Computed values

PBEsol+SOC gives LaNi2P2 (space group No. 139) (pressurized to 5 GPa) a density of states within about 0.2 eV of the Fermi energy of 0.370 states/eV per atom. DFT (PBEsol) gives Cs3H2F (space group No. 69) a volume of 28.7 A^3/atom. HSE06 hybrid DFT predicts that Ba2RuBO6 (space group No. 225) (remark: not the ground state) has a calculated density of 7.152 g/cc, an average nearest-neighbor distance ⟨dNN⟩ of 2.022 Å, a lattice constant a of 7.652 Å and a mean distance d_avg of the 6 nearest atoms from the B site of 1.830 Å. HSE06 hybrid DFT predicts that Pb2ScTaO6 (space group No. 123) (using the Pb2AlTaO6 cell parameters) has a theoretical VBM–CBM gap of 2.77 eV. PBEsol+DMFT gives Ni2PdS4 (space group No. 65) a theoretical VBM–CBM gap of 0.00 eV. SevenNet-l3i5 (machine-learned potential) gives Hf3Ru2Pd (space group P4/mmm) a volume of 17.7 A^3/atom. mBEEF gives Cs2N3Br (space group No. 127) a theoretical minimum direct energy gap of 4.758 eV. r2SCAN meta-GGA gives ordered Mg0.4Zn0.6Se0.4Te0.6 (space group No. 160) a volume of 27.9 A^3/atom. DFT-LDA predicts that CdSnF6 (space group No. 149) has an enthalpy of formation of -2.44 eV per atom. PET-OMat-S (machine-learned potential) predicts that In4GaPAs4 (space group Imm2) (-1.6% uniaxial strain along [010]) has a lowest optical phonon frequency at Γ (imaginary shown as negative) of 43.69 cm⁻¹. PET-OMat-S (machine-learned potential) predicts that wurtzite BeO (space group No. 186) has a volume of 7.1 A^3/atom. In the lab, it shows a volume of 6.90 Å³/atom (diffraction). DFT (PBEsol) gives Hg3MgZn3Se7 (space group No. 1) a hole effective mass mh* harmonically averaged over directions of 0.106 mₑ, a shear modulus (VRH average) of 19.34 GPa, a Young's modulus (Voigt–Reuss–Hill average) of 52.01 GPa, a highest phonon frequency at q = 0 for the cell used in the calculation of 283.7 cm⁻¹, a mixing energy relative to Hg3Zn4Se7 and Hg3Mg4Se7 in the R3 structure of 1.778 meV atom⁻¹ and a Poisson's ratio (Voigt–Reuss–Hill average) of 0.344. r2SCAN meta-GGA gives Hf2ZrIr6Pt3 (space group No. 12) a mean interatomic distance between zirconium and its 12 nearest neighbouring atoms of 2.805 Å and a mean interatomic distance between hafnium and its 12 nearest neighbouring atoms of 2.801 Å. HSE06 hybrid DFT predicts that FeCo3Pt2 (space group No. 10) has a theoretical VBM–CBM gap of 0.00 eV. r2SCAN meta-GGA gives IrGaGe (space group No. 216) a density of states within about 0.2 eV of the Fermi energy of 0.548 states/eV per atom and an avg. Fermi velocity vF of 7.381 10⁵ m/s. r2SCAN meta-GGA predicts that Pt2Cu5Ni (space group No. 139) (-2% (100) biaxial strain) has a lowest optical phonon frequency at Γ (imaginary shown as negative) of 63.97 cm⁻¹. DFT-LDA predicts that TiAu2Ga (space group No. 225) has an enthalpy of formation of -0.39 eV per atom. r²SCANh predicts that Ga2PbBr6 (space group R3) (-1.5% biaxial strain in the (0001) plane) has a theoretical minimum direct energy gap of 3.558 eV. BEEF-vdW gives BaCaIrAgN (space group No. 74) (-0.5% (001) biaxial strain) a theoretical VBM–CBM gap of 0.00 eV. r2SCAN meta-GGA gives ordered CdSn0.5Si0.5P2 (space group No. 82) (-2.4% (110) biaxial strain) (remark: without LO-TO splitting) a maximum zone-center phonon frequency (no LO-TO splitting) of 483 cm⁻¹. DFT (PBEsol) gives NiPdGaAl (space group F-43m) a volume of 13.0 A^3/atom. DFT (PBEsol) gives LiFeF4 (space group No. 65) an enthalpy of formation of -2.40 eV per atom. DFT (PBEsol) gives CaMn2As2 (space group No. 11) (remark: doubtful) a calculated density of 5.790 g/cc, an average nearest-neighbor distance ⟨dNN⟩ of 2.515 Å, a lattice constant a of 6.874 Å, a b of 3.603 Å, a c-axis lattice parameter of 6.979 Å and a cell angle beta (conventional cell) of 95.82 deg. r2SCAN meta-GGA predicts that Ta6Cd3Ag (space group No. 38) has a volume of 18.7 A^3/atom. rVV10 predicts that Sn3PtS6Se2 (space group P3m1) (-2.4% uniaxial strain along [11-20]) (remark: without LO-TO splitting) has a maximum zone-center phonon frequency (no LO-TO splitting) of 333 cm⁻¹. SevenNet-0+D3(BJ) (machine-learned potential) predicts that Sr2Ca2Cd2As2SbP (space group Cm) has a volume of 26.4 A^3/atom. LAK gives YNiInSi2 (space group No. 119) an enthalpy of formation of -0.30 eV per atom. DFT (PBEsol) gives ordered Ga0.5Al0.5BSb2 (space group No. 8) a lowest optical phonon frequency at Γ (imaginary shown as negative) of 44.05 cm⁻¹. PET-MAD-S 1.6 (machine-learned potential) gives Rb2NaInICl3 (space group No. 6) a bulk modulus B0 of 14 GPa. HSE06 hybrid DFT predicts that L12 Ni3Pd (space group Pm-3m) has a lowest optical phonon frequency at Γ (imaginary shown as negative) of 152.3 cm⁻¹. MS2 predicts that HfNiAl5 (space group P4/mmm) has a volume of 15.9 A^3/atom. MS2 gives reidite (ZrSiO4) (space group I41/a) (remark: doubtful: it includes the strain energy of another functional's geometry) an enthalpy of formation of -3.12 eV per atom. Experimentally, ZrSiO4 (α, I41/amd) has a formation enthalpy of -2031.2 kJ/mol (298 K).